## rutile iron(II) fluoride [P4_2/mnm, #136]
DFT-PBEsol results
bulk modulus B0: 108 GPa
experiment: bulk modulus = 99.6 GPa (rutile, isothermal, converted from adiabatic, ultrasonic)

## α-terbium
DFT-PBEsol results
bulk modulus B0: 42 GPa
experiment: bulk modulus = 38.7 GPa (α, 298 K)

## rock-salt AgBr [Fm-3m]
HSEsol results
bulk modulus B0: 49 GPa
experiment: bulk modulus = 40.6 GPa (rock salt, single crystal, from stiffness constants)

## portlandite (slaked lime)
r²SCAN+rVV10 results
bulk modulus B0: 43 GPa
experiment: bulk modulus = 32.2 GPa (single crystal, Brillouin scattering)

## V2GeC MAX phase
revPBE+D3 results
bulk modulus B0: 210 GPa
experiment: bulk modulus = 165 GPa (MAX phase)

## ilmenite-type magnesium metasilicate
AM05 results
bulk modulus B0: 196 GPa
experiment: bulk modulus = 212 GPa (ilmenite, 300 K)

## YBCO (Ba2YCu3O7)
revTPSS results
bulk modulus B0: 127 GPa
experiment: bulk modulus = 103 GPa (oxygen-deficient O7-δ, high-pressure X-ray diffraction)

## zircon-type terbium vanadate
hybrid DFT (HSE06) results
bulk modulus B0: 138 GPa
experiment: bulk modulus = 122 GPa (zircon, powder, 300 K, high-pressure synchrotron XRD)

## tetragonal CsPb2Br5
MS2 results
bulk modulus B0: 15 GPa
experiment: bulk modulus = 11.5 GPa (tetragonal layered, high-pressure diffraction)

## CoCO3 [R-3c]
r²SCAN0, Reuss's bound, as under hydrostatic pressure results
bulk modulus B0: 135 GPa
experiment: bulk modulus = 125 GPa (calcite structure, powder, 300 K, high-pressure energy-dispersive XRD)

## siderite (iron carbonate)
r²SCAN+U results
bulk modulus B0: 124 GPa
experiment: bulk modulus = 117 GPa (siderite, 300 K)

## otavite (CdCO3) [R-3c]
r²SCAN, Reuss's bound, as under hydrostatic pressure results
bulk modulus B0: 100 GPa
experiment: bulk modulus = 97 GPa

## KF (potassium fluoride) [Fm-3m, #225]
vdW-DF3-opt2 results
bulk modulus B0: 34 GPa
experiment: bulk modulus = 31.7 GPa (295 K, average of room-temperature measurements in Landolt-Börnstein)

## matlockite-type lead fluorobromide
vdW-DF3-opt2 results
bulk modulus B0: 47 GPa

## B1 cerium monosulfide
vdW-DF3-opt2 results
bulk modulus B0: 94 GPa
experiment: bulk modulus = 82 GPa (powder, isothermal, static compression)

## alunite (KAl3(SO4)2(OH)6)
revTPSS results
bulk modulus B0: 53 GPa